Within SevenNet-l3i5 (machine-learned potential), Fe8NiGa3 (P-1) (middle pair) (remark: doubtful: the cells may differ in a second way, such as a distortion that only some of them made, so their differences needn't come from the stated change) is found to have a pair association energy (negative favors association) of -0.019 eV.

A (110)-cut slab of La₃AuZn₂ (~8 Å thick, outermost Au replaced by Hg) was studied in GGA-PBEsol, where its calculated electronic band gap equals 0.00 eV.

Within GGA-PBEsol, a neutral Ni-on-W antisite in WCoNi2 (I-4m2) (32-atom cell, from the pure elements) is found to have a defect formation energy of 0.94 eV.

Within HSE03, Co₂Ag₃Al₃ (010) (Cm, No. 8) (4.3 Å thick) (remark: doubtful) is found to have a WF of 4.10 eV.

Ga substituting for Si in La5Si2Sb (Fmmm) (1 in 8) was studied in HSEsol+SOC, where its N(E) within ~0.4 eV of EF equals 0.920 states/eV per atom.

Within GGA-PBEsol, Sc₂SbS (R3̄m, No. 166) is found to have a ΔEf of -1.46 eV/atom.

Within GGA-PBEsol, Sn₃Se₄ (110) (C2/m, No. 12) (11.5 Å thick) is found to have a WF of 4.81 eV.

Within HISS, a neutral Sc vacancy (site 2 of 2) in LiSc₂TaO₆ (R3, No. 146) (cell size N_atoms = 70) is found to have a calculated E_gap (HOMO-LUMO) of 3.121 eV, a total magnetic moment per cell of 1 μ_B and a maximum spin magnetic moment on a single atom of 0.828 μ_B.

Within HSE, a neutral Pt vacancy (site 1 of 7) in Ru₅Pt₇ (Cm, No. 8) (cell size N_atoms = 36) is found to have a N(E) within ~0.4 eV of EF of 0.708 states/eV per atom.

Within rev-vdW-DF2, a Sb-on-Te substitution (next to 3 Hg and 1 Zn) in ordered Hg₀.₅Zn₀.₅Te (Pmn2₁, No. 31) (1 in every 16 substituted) (remark: doubtful: it includes the strain energy of another functional's geometry) is found to have a substitutional energy of 1.17 eV.

HfPdNiAl (112̄0) (P3̄m1, No. 164) (10.4 Å thick) was studied in HISS, where its WF equals 4.33 eV.

Within LDA, Li₂Cd₂Ti (P4/m, No. 83) (remark: doubtful: it includes the strain energy of another functional's geometry) is found to have a ΔEf of 0.00 eV/atom.

Within r²SCAN, lanthanum ferrite perovskite (Pnma, No. 62) is found to have a N(E) within ~0.4 eV of EF of 0.154 states/eV per atom, a DOS spin polarization near EF of -26.30 % and a maximum spin magnetic moment on a single atom of 4.058 μ_B. In experiments on it, the ordered moment is 4.4 μB (for Fe, at 110 K, by neutron diffraction, on a polycrystal).

V₂Ir₃Zn (110) (P4/mmm, No. 123) (7.9 Å thick) was studied in r²SCAN, where its surface energy per unit area equals 2.80 J/m².

Within r²SCAN, a neutral Al vacancy in Ti₃Pd₄Al (Pmma, No. 51) (32-atom supercell, referenced to the pure elements) is found to have a defect formation energy of 2.09 eV.

The (11-20) surface of CaLaPt4In2 (P-6m2) (6.9 Å film) was studied in HSE (remark: doubtful: it includes the strain energy of another functional's geometry), where its surface energy per unit area equals 1.04 J/m².

Within rVV10, neutral Ta on the Hf site in HfTaSe₃Te (P3m1, No. 156) (cell size N_atoms = 24) is found to have a N(E) within ~0.4 eV of EF of 0.470 states/eV per atom.

Sb substituting for Te (site 1 of 7) in W4STe7 (P3m1) (1 in 28) was studied in GGA-PBEsol (remark: doubtful: it includes the strain energy of another functional's geometry), where its substitutional energy equals 1.14 eV.

TaPd₂Cu (110) (P4/mmm, No. 123) (6.0 Å thick) was studied in LDA (remark: doubtful: it includes the strain energy of another functional's geometry), where its surface energy per unit area equals 2.30 J/m².

BeAg2SnS4 (I-42m) was studied in GGA-PBEsol, where its lowest zone-centre optic mode frequency (negative when imaginary) equals 50.69 cm^-1.

Within HSE12, MnPd₃Al₄ (110) (P4/mmm, No. 123) (6.3 Å thick) is found to have a N(E) within ~0.2 eV of EF of 0.296 states/eV per atom, a DOS spin polarization near EF of -3.62 % and a maximum spin magnetic moment on a single atom of 4.042 μ_B.

Within SCAN0, BeHg₃Se₂Te₂ (Pmm2, No. 25) (remark: doubtful) is found to have a calculated widest band gap in the vicinity of the Fermi level of 0.665 eV and a calculated E_gap (HOMO-LUMO) of 0.665 eV.

Sc₃MoN₄ (110) (P2/c, No. 13) (7.9 Å thick) was studied in GGA-PBEsol, where its surface energy per unit area equals 2.21 J/m².

Within vdW-DF, Se substituting for Cu (site 1 of 3) in Cu3Mo2O9 (P-1) (1 in 6) is found to have a total magnetic moment per cell of 1.002 μ_B and a maximum spin magnetic moment on a single atom of 0.324 μ_B.